DFT results

compound; space group; measured; method; volume [Å³ per atom]
RbH2PO4; I-42d; RbH2PO4 (Fdd2): volume = 13.04 Å³/atom (diffraction); r2SCAN meta-GGA; 13.0
Gd2FeCoI; P63/mmc; -; r2SCAN meta-GGA; 24.7
monoclinic Tl2BiInO4 (thallium bismuth indium oxide); C2/c; -; r²SCAN+rVV10; 18.6
rhombohedral NiCrF6 (nickel chromium fluoride); R-3; -; GGA-PBE; 12.2
monoclinic CrP2O6; C2; -; r²SCAN+U; 16.7
tetragonal MnFe4Al2Si (manganese iron aluminum silicide); P4/mmm; -; GGA-PBEsol; 10.8
Th2O(PO4)2; C2/m; -; r2SCAN meta-GGA; 16.5
Er2Pd5In; P4/mmm; -; r2SCAN meta-GGA; 17.9